Cd3Zn2S4Se in Imm2
functional: PET-MAD-S 1.6 (machine-learned potential)
mean atomic volume: 19.2 A^3/atom

Y8Te3 in C2/m, ε_biax = -1% in the (100) plane
functional: PET-OMAD-S (machine-learned potential)
mean atomic volume: 28.3 A^3/atom

CsPo in P63/mmc
functional: r2SCAN
mean atomic volume: 56.5 A^3/atom

AgTl5 in I4/mcm
functional: PET-OMat-S (machine-learned potential)
mean atomic volume: 30.2 A^3/atom

Sr2AgPd3Al4 in P-4m2
functional: PBEsol
mean atomic volume: 20.1 A^3/atom

Ti15Cd6Bi2As in Fmmm
functional: HSE06
mean atomic volume: 18.0 A^3/atom

Sr2Pd4Si3 in I-4m2
functional: r2SCAN
mean atomic volume: 20.1 A^3/atom

Ti2Cr in I4/mmm, ε_biax = -3% in the (001) plane
functional: r2SCAN
mean atomic volume: 14.7 A^3/atom

Ac2O3 in P-3m1, -1% biaxial strain in the (0001) plane
functional: r2SCAN
mean atomic volume: 18.2 A^3/atom
measured: unstrained Ac2O3 (P-3m1): volume = 18.16 Å³/atom (diffraction)

Fe3Sn4 in C2/m
functional: PET-OMat-S (machine-learned potential)
mean atomic volume: 18.8 A^3/atom

Ag5Zn4Al in P4/mmm
functional: r2SCAN+SOC
mean atomic volume: 15.6 A^3/atom

V6CSb in R-3
functional: r2SCAN
mean atomic volume: 13.3 A^3/atom

ScRhGe in P-62m, -1.6% uniaxial strain parallel to [11-20]
functional: r2SCAN
mean atomic volume: 16.3 A^3/atom

Mo2CdC in R3m
functional: GAM
mean atomic volume: 14.5 A^3/atom

ordered Sr0.5Ca0.5Co2As2 in I422
functional: vdW-DF3-opt2
mean atomic volume: 16.4 A^3/atom

CoPt2PdGe4 in Pm
functional: PET-OMat-S (machine-learned potential)
mean atomic volume: 15.9 A^3/atom

Zr4C3P in R-3m
functional: LDA
mean atomic volume: 13.8 A^3/atom

NaCuBrI in P3m1
functional: WC
mean atomic volume: 30.8 A^3/atom

Ta2NbMo3 in I4/mmm
functional: r2SCAN
mean atomic volume: 16.7 A^3/atom

N in C2/c, at 4 GPa
functional: BEEF-vdW
mean atomic volume: 16.0 A^3/atom

C2Cl6Br5SeTa in Cmc21
functional: rVV10
mean atomic volume: 28.6 A^3/atom

wurtzite-kesterite Cu2ZnSiS4
functional: r2SCAN
mean atomic volume: 17.9 A^3/atom
measured: Cu2ZnSiS4 (Pmn21): volume = 18.26 Å³/atom (296 K, diffraction)

YIr2In in P63/mmc
functional: PET-MAD-S 1.6 (machine-learned potential)
mean atomic volume: 19.6 A^3/atom

Cs2CaSnO4 in P1
functional: PBEsol
mean atomic volume: 17.3 A^3/atom

In3Ga2BAs6 in P3m1
functional: GFN1-xTB (tight binding)
mean atomic volume: 23.5 A^3/atom

In2GaSb3 in C2/m, ordered variant in Immm
functional: PET-MAD-S 1.6 (machine-learned potential)
remark: doubtful
mean atomic volume: 26.6 A^3/atom

ordered Sn2Te2.5S0.5 in C2/m
functional: PET-MAD-S 1.6 (machine-learned potential)
remark: doubtful: it relaxed to a cell whose proportions differ from the given one's by over 8%
mean atomic volume: 31.6 A^3/atom

AlB7N8 in Imm2
functional: GFN1-xTB (tight binding)
remark: doubtful: it relaxed to a cell whose proportions differ from the given one's by over 8%
mean atomic volume: 10.6 A^3/atom

ordered HgS0.25Te0.75 in P-43m
functional: r2SCAN
mean atomic volume: 33.1 A^3/atom

ordered Ga0.5Al0.5Se0.75S0.25 in P3m1
functional: r2SCAN+D3(BJ)
mean atomic volume: 23.9 A^3/atom

NiSi in Pmmn
functional: r2SCAN
mean atomic volume: 11.3 A^3/atom
measured: NiSi (Pnma): volume = 12.09 Å³/atom (diffraction)

antiperovskite Sc3InN in Pm-3m, +1% uniaxial strain along [001]
functional: mBEEF
mean atomic volume: 18.0 A^3/atom
measured: unstrained Sc3InN (Pm-3m): volume = 17.60 Å³/atom (diffraction)